First-principles data

Task: estimate the r2SCAN result for orthorhombic B$_{2}$O$_{3}$ (boron trioxide) (No. 41) (temperature: 300).
Answer: largest eigenvalue of κ$_{lat}$ (r2SCAN, phonon BTE, T = 300 K) 66.43 W/m·K, isotopically pure average lattice thermal conductivity at room temperature (r2SCAN, BTE) 63.57 W/m·K, Γ$_{4ph}$/Γ$_{total}$ of heat-carrying phonons at room temperature (r2SCAN, BTE) 8.4 %, phonon mean free path at which the normalized cumulative κ$_{L}$ reaches 0.5 (BTE with r2SCAN, T = 300 K) 167.8 nm, BTE-calculated LTC along the a axis at room temperature using r2SCAN 57.13 W/m·K and lattice thermal conductivity along the b axis at room temperature (BTE, r2SCAN) 64.24 W/m·K
As measured, B2O3 (amorphous) has a thermal conductivity of 0.52 W/(m K) (298 K, hot-wire).

Q: What does r2SCAN give for the (0001) surface plane of hexagonal UNi$_{3}$ (No. 194)?
A: The workfunction is 3.5 eV.

Task: estimate the r2SCAN+U result for tetragonal Cu$_{5}$ZnO$_{8}$ (No. 119).
Answer: maximum local moment m$_{max}$ 0.98 Bohr magnetons and μ$_{0M}$ 0.00 T

Task: estimate the HSE06 with spin-orbit coupling where it matters, over all directions result for hexagonal Sc$_{2}$Al$_{4}$C$_{3}$O$_{3}$ (No. 187).
Answer: electron effective mass m* 0.56 m0

Task: estimate the HSE06 result for orthorhombic Bi$_{2}$O$_{2}$(TeO$_{3}$) (No. 39).
Answer: calculated E$_{gap}$ 3.1 eV
Experiment gives it a band gap of 3.21 eV.

Q: What does HSE06 give for baddeleyite-type TiO2 (P21/c)?
A: The static ε$_{r}$ is 25.
As measured, TiO2 (rutile, P42/mnm) has a static permittivity of 173 (single crystal, along the principal crystal axis).

Q: What does r2SCAN+rVV10 give for the (010) surface plane of monoclinic Cs$_{2}$Te$_{2}$S (No. 4)?
A: The surface formation energy is 0.2 J/m^2.

Q: What does r2SCAN give for tetragonal KCu$_{4}$Se$_{3}$ (No. 123)?
A: The magnetization M is 0.0 μ_B/atom.

Task: estimate the r2SCAN+rVV10 result for the (11$\bar{2}$0) surface plane of rhombohedral GaAlSb$_{2}$ (No. 160).
Answer: ionization potential 4.9 eV

Q: What does r2SCAN give for V4C3 (Cmmm)?
A: The crystal density is 5.76 g/cm³, the energy relative to competing phases is 62 meV/atom, the atomization energy per atom is 6.50 eV/atom and the total DOS at the Fermi energy is 0.61 per eV per atom.

Task: estimate the r2SCAN+rVV10 result for the (112) surface plane of tetragonal Zn$_{3}$Sn$_{2}$P$_{4}$Te (No. 119).
Answer: surface formation energy 0.9 J/m^2

Task: estimate the r2SCAN result for ZnPdO2 (P42/mmc).
Answer: cell volume per atom 12 Å³/atom

Q: What does r2SCAN give for orthorhombic Cs$_{2}$ZnTe$_{2}$ (No. 72) (temperature: 300)?
A: The lattice thermal conductivity along the c axis at room temperature (BTE, r2SCAN) is 1.23 W/m·K.

Q: What does r2SCAN give for monoclinic VWO$_{4}$ (No. 12)?
A: The cell volume per atom is 11 Å³/atom.

Task: estimate the HSE06 result for rhombohedral AcBr$_{3}$ (actinium bromide) (No. 167).
Answer: calculated E$_{gap}$ 5.7 eV

Task: estimate the r2SCAN result for Sr2Cu3Zn8Al6 (R-3m).
Answer: electrical resistivity of a square nanowire 8 nm wide at room temperature (r2SCAN) 41.4 micro-ohm cm

Task: estimate the r2SCAN+rVV10 result for CsPrZnSeS2 (Cmcm).
Answer: cell volume per atom 30 Å³/atom

Q: What does r2SCAN+rVV10 give for the (103) surface plane of tetragonal CuBe$_{2}$GaTe$_{4}$ (No. 82)?
A: The surface formation energy is 0.7 J/m^2.

Q: What does r2SCAN give for CsW3Br3Cl4 (R3)?
A: The cell volume per atom is 31 Å³/atom.
Experiment gives CsW3Br3Cl4 (P31c) a volume of 29.44 Å³/atom (diffraction).

Q: What does r2SCAN+U give for monoclinic AlMoO$_{2}$(OH)$_{2}$ (No. 4)?
A: The magnetization M is 0.0 μ_B/atom.

Task: estimate the r2SCAN result for the (001) surface plane of tetragonal CsSrLaNi$_{6}$P$_{6}$ (No. 129) (treated as non-magnetic).
Answer: surface formation energy 0.4 J/m^2

Q: What does r2SCAN+rVV10 give for Ni2TeS3 (P-3m1)?
A: The crystal density is 5.46 g/cm³, the energy relative to competing phases is 86 meV/atom, the atomization energy per atom is 3.92 eV/atom and the total DOS at the Fermi energy is 0.37 per eV per atom.

Task: estimate the r2SCAN result for low tridymite (silica) (No. 9) (remark: without LO-TO splitting).
Answer: maximum zone-center phonon frequency (no LO-TO splitting) 1265 cm^-1
Experimentally, SiO2 (rutile (stishovite), P42/mnm) has a highest zone-centre phonon of 967 cm⁻¹ (Raman scattering).

Q: What does PBEsol give for tetragonal Li$_{2}$CuSi$_{2}$ (No. 141)?
A: The formation energy from the elements is -0.2 eV/atom.

Task: estimate the r2SCAN with the gap of HSE06, with independent particles result for tetragonal Pt$_{2}$OS (No. 115) (gap: HSE06, wavelength: 218, period: 100, width: 30, height: 150).
Answer: film refractive index at 218 nm 2.06 and 218 nm k value of the film 2.10

Task: estimate the r2SCAN result for Co2PtAl3 (P-3m1).
Answer: formation energy from the elements -0.7 eV/atom

Task: estimate the DD-r2SCANH with spin-orbit coupling result for triclinic Mg$_{2}$Sb$_{3}$(BF$_{4}$)$_{4}$F$_{9}$ (No. 1).
Answer: calculated E$_{gap}$ 8.5 eV

Task: estimate the r2SCAN+U result for monoclinic InVO$_{4}$ (indium vanadate) (No. 11).
Answer: G-modulus 52 GPa and E 136 GPa

Q: What does r2SCAN give for hexagonal PbLaBi$_{3}$Si$_{3}$O$_{13}$ (No. 173)?
A: The formation energy from the elements is -2.4 eV/atom.

Q: What does r2SCAN give for orthorhombic Fe$_{2}$Ga (No. 65)?
A: The calculated E$_{gap}$ is 0.0 eV.

Q: What does r2SCAN give for cubic WSI (No. 216)?
A: The G-modulus is 37 GPa and the E is 91 GPa.

Q: What does r2SCAN give for tetragonal Cu$_{3}$Au (No. 139)?
A: The magnetization M is 0.0 μ_B/atom.